LaPt3B [P6/mmm], -1.6% biaxial strain in the (0001) plane by DFT-r2SCAN -> density of states within about 0.2 eV of the Fermi level 0.382 states/eV per atom, mean in-plane stress, positive in tension -5.958 GPa
HfO10Zr4 [R-3m], 4 GPa by SevenNet-l3i5 (machine-learned potential) -> volume 11.1 Å³ per atom
tetragonal PbTiO3 [P4mm], -0.75% uniaxial strain along [001] by DFT-PBE -> static dielectric constant 33.9 [experiment: unstrained PbTiO3 (P4mm): static permittivity = 190 (298 K)]
GePdPtSi [Pm], 5 GPa by DFT-PBEsol -> density of states at the Fermi level 0.253 states/eV per atom
Al3AsSe3 [R3m] by DFT-PBEsol -> formation energy -0.06 eV per atom
barium bromide (BaBr2) [Fm-3m], at the lattice parameters of BaCl2 by PET-MAD-S 1.6 (machine-learned potential) -> shear modulus (Hill average) 11.43 GPa, Young's modulus (Hill average) 31.92 GPa, elastic constant C11 75.08 GPa, elastic constant C12 39.34 GPa, elastic constant C44 8.41 GPa, Poisson's ratio (Hill average) 0.396
CN4Ti4V [Immm], (001)-plane biaxial strain: -1.5% by GFN1-xTB (tight binding) -> energy relative to the unstrained cell 5.209 meV/atom, mean in-plane stress, positive in tension -6.779 GPa
Au2PtSn [Fm-3m] by SevenNet-0 (machine-learned potential) (remark: without LO-TO splitting) -> highest zone-center phonon frequency 86 cm⁻¹
Ag5Ir5NaY [Cmm2] by PET-MAD-S 1.6 (machine-learned potential) -> formation energy 0.15 eV per atom
As2S3Sc2SeTe2, nanosheet by DFT-HSE06 (remark: doubtful) -> ionization potential 6.53 eV
InAlP2 [R3m], +2% biaxial strain in the (0001) plane by DFT-PBE -> volume 24.2 Å³ per atom
gold(III) selenide (Au2Se3) [Fdd2] by DFT-PBE -> lowest optical phonon at the zone centre (negative if imaginary) 46.45 cm⁻¹
titanium (Ti) [P6/mmm], ε_[11-20] = +0.5%, uniaxial by PET-OMAD-S (machine-learned potential) -> lowest optical phonon at the zone centre (negative if imaginary) 111.2 cm⁻¹
4H-germanium carbide, P63mc before relaxation by rSCAN -> calculated smallest direct gap 3.545 eV
MoSeTe [P-3m1], (0001)-plane biaxial strain: -1.2% by rev-vdW-DF2 -> lattice constant a 3.377 Å, lattice constant c 13.64 Å, density 7.457 g/cm³, mean distance to the nearest neighbour 2.603 Å, shortest distance from Se to its first shell of neighbours 2.546 Å, longest distance from Se to its first shell of neighbours 2.546 Å
Cd4MgSe2Te3 [I-4m2], ε_[110] = -1.5%, uniaxial by DFT (LDA) -> hole mass (harmonic mean over directions) 0.177 m_e, energy relative to the unstrained cell 0.590 meV/atom, uniaxial stress, positive in tension -0.400 GPa
LaMnSi2 [Cmcm] by DFT-PBE -> net magnetic moment 0.48 μB per atom [experiment: saturation moment per atom = 0.45 μB (powder, 4.2 K, magnetisation extrapolated to infinite field)]
AlCdCoRu [P4mm] by DFT-PBE -> formation energy -0.06 eV per atom
AgCl6InRb2 double perovskite by DFT-r2SCAN -> mean electron effective mass 0.30 electron masses
SnSb2Se2Te2 [R-3m], -1.6% biaxial strain in the (0001) plane by DFT-r2SCAN -> volume 28.3 Å³ per atom
strontium nitride chloride (Sr2NCl) [R-3m], (0001)-plane biaxial strain: -1.5% by PET-MAD-S 1.6 (machine-learned potential) -> energy relative to the unstrained cell 3.865 meV/atom, mean in-plane stress, positive in tension -1.828 GPa
Ba2O6SnTi [Fm-3m] by PET-OMAD-S (machine-learned potential) -> energy relative to the Pmm2 order -10.23 meV/atom
SnSi9 [I-4m2] by PET-MAD-S 1.6 (machine-learned potential) (remark: without LO-TO splitting) -> highest zone-center phonon frequency 498 cm⁻¹
CoCuTi2 [P4/mmm] by DFT-r2SCAN -> density of states within about 0.2 eV of the Fermi level 1.234 states/eV per atom, mean Fermi velocity 2.436 10⁵ m/s
Mo10Ge3Si3 [Fmm2] by PBE+D2 (remark: doubtful: it includes the strain energy of another functional's geometry) -> formation energy -0.29 eV per atom
Co2NiPtSi4 [Pm], at the lattice parameters of Ir2PtNiSi4 by DFT-r2SCAN -> density of states within about 0.2 eV of the Fermi level 0.255 states/eV per atom
PtZnZr4 [C2/m], ε_[100] = +1%, uniaxial by WC -> density of states within about 0.2 eV of the Fermi level 0.694 states/eV per atom
CSi7 [P3m1] by DFT-PBEsol -> density of states within about 0.2 eV of the Fermi level 0.109 states/eV per atom
GaInO6Zn3 [R3m], (0001)-plane biaxial strain: +3.6% by MACE-MPA-0+D3(BJ) (machine-learned potential) -> volume 12.6 Å³ per atom
CsSnBr2I [Amm2], -1% uniaxial strain along [001] by PBE+D3(BJ) -> energy relative to the unstrained cell 0.302 meV/atom, uniaxial stress, positive in tension -0.234 GPa
Hf2SSe5Zr [P3m1] by PET-OMat-S+D3(BJ) (machine-learned potential) -> formation energy -1.40 eV per atom
GeRu4Si3 [R3] by DFT-PBEsol -> shear modulus (Hill average) 105.2 GPa, Young's modulus (Hill average) 272.3 GPa, elastic constant C11 380.2 GPa, elastic constant C12 153.2 GPa, elastic constant C13 130.2 GPa